{"formula": "Sr3RuFe2Se9", "sg": "P-3m1", "xc": "PBEsol", "remark": "doubtful", "total magnetic moment per atom [μ_B/atom]": 0.3}
{"formula": "monoclinic Ba3Bi4In2", "sg": "C2/m", "case": "+1% uniaxial deformation along [001]", "xc": "r2SCAN", "cell length a [angstrom]": 18.01, "unit-cell parameter b [angstrom]": 4.887, "cell parameter along the c axis [angstrom]": 8.491, "mass per unit volume [g cm⁻³]": 6.940, "nearest-neighbor distance averaged over all atoms [angstrom]": 3.202, "shortest bond length from In to its first coordination sphere [angstrom]": 2.967}
{"formula": "monoclinic ordered InP0.6As0.4", "sg": "C2", "xc": "PBEsol", "formation energy [eV/atom]": -0.2}
{"formula": "PuOs2Ge2", "sg": "I4/mmm", "xc": "mBEEF", "remark": "doubtful: it includes the strain energy of another functional's geometry", "formation energy [eV/atom]": -0.3}
{"formula": "orthorhombic NiPt3Zn", "sg": "Cmcm", "case": "non-spin-polarized", "xc": "PBEsol", "calculated energy band gap [eV]": 0.0}
{"formula": "NbMnGa", "sg": "I4mm", "xc": "r2SCAN", "remark": "doubtful: it relaxed to a cell whose proportions differ from the given one's by over 8%", "density of states within about 0.2 eV of the Fermi energy [states/eV per atom]": 0.604, "mean magnitude of the group velocity on the Fermi surface [10⁵ m/s]": 2.626, "near-EF spin polarization [%]": -4.47, "maximum atom-resolved spin moment [Bohr magnetons]": 2.966}
{"formula": "hexagonal C2SeSnTa4", "sg": "P-6m2", "xc": "SevenNet-0 (machine-learned potential)", "modulus of rigidity (Hill average) [GPa]": 46.82, "Young's modulus E in the Hill approximation [GPa]": 128.5, "C11 [GPa]": 240.7, "C12 [GPa]": 127.4, "C13 [GPa]": 136.2, "C33 [GPa]": 233.3}
{"formula": "orthorhombic CO2 (carbon dioxide)", "sg": "Pbcn", "case": "pressurized to 0.5 GPa", "xc": "LDA", "volume per atom [Å^3/atom]": 11, "experiment": "CO2 (Pa-3) at ambient pressure: volume = 14.82 Å³/atom (150 K, diffraction)"}
{"formula": "tetragonal Hf3Si2", "sg": "P4/mbm", "xc": "r2SCAN+SOC", "formation energy [eV/atom]": -0.8}
{"formula": "orthorhombic ordered In0.5Ga0.5P", "sg": "Pmm2", "xc": "r2SCAN", "volume per atom [Å^3/atom]": 19}
{"formula": "hexagonal GaLaPd2", "sg": "P63/mmc", "xc": "SevenNet-0 (machine-learned potential)", "formation energy [eV/atom]": -0.9}
{"formula": "cubic Ga4HfSc", "sg": "F-43m", "case": "in the ScHfAl4 lattice", "xc": "HISS+SOC", "density of states within about 0.2 eV of the Fermi energy [states/eV per atom]": 0.277}
{"formula": "Pb2Sn2HgS5", "sg": "R3m", "xc": "MACE-MPA-0 (machine-learned potential)", "remark": "without LO-TO splitting", "highest-frequency Γ mode without LO–TO splitting [cm-1]": 237}
{"formula": "tetragonal Ag4Fe11MnNi2Pd2", "sg": "I4mm", "xc": "r2SCAN", "density of states within about 0.4 eV of the Fermi energy [states/eV per atom]": 0.696, "near-EF spin polarization [%]": -62.64, "maximum atom-resolved spin moment [Bohr magnetons]": 3.891}
{"formula": "monoclinic Cd4HgS4Te", "sg": "Cm", "case": "-1.6% (001) biaxial strain", "xc": "PBEsol", "remark": "doubtful: the gap is so narrow that the bands may be crossed or inverted", "calculated energy band gap [eV]": 0.0}
{"formula": "monoclinic Ag2Au6Mn", "sg": "C2/m", "case": "(100) biaxial strain, ε∥ = +2.4%, ε⊥ = 0", "xc": "r2SCAN", "calculated energy band gap [eV]": 0.0}